Compound  Symmetry  experimental value  Method  Remark  Mean atomic volume [Å³ per atom]
Hf2Ru  #123  -  DFT-r2SCAN  -  18.6
KAg3ZrSe4  #215  -  DFT-HSE06  -  30.9
Y3FeAg  #11  -  DFT-r2SCAN  -  24.9
WMo2ReSe8  #6  -  r²SCAN+D3(BJ)-ATM  -  20.8
Ru3PtAl4  #166  -  DFT-r2SCAN  -  13.4
Ti2Mn2Co2SnGe  #115  -  DFT-PBEsol  -  12.7
WNi2Pt4Cu5  Cm  -  DFT-r2SCAN  -  13.1
MnNi2  I41/amd  -  DFT-r2SCAN  -  11.5
ZrPtSi  P-62m  ZrPtSi (Pnma): volume = 16.17 Å³/atom (295 K, diffraction)  DFT-PBEsol  -  16.1
Sc2Mn3Cd4  Fmmm  -  SevenNet-0 (machine-learned potential)  doubtful: it relaxed to a cell whose proportions differ from the given one's by over 8%  17.9
Nb7Ru  I4/mmm  -  DFT-PBEsol  -  16.9
Hf2Zr2PtCu  Pm  -  MACE-MPA-0 (machine-learned potential)  -  19.5
TiOsRuSi  #216  -  SCAN  -  13.2
PtPb2  #140  -  AM05  -  23.7
PtTa2S4Se2  #12  -  DFT (LDA)  -  18.8
AlGaP2Te4Se4  #1  -  MACE-MPA-0 (machine-learned potential)  -  31.4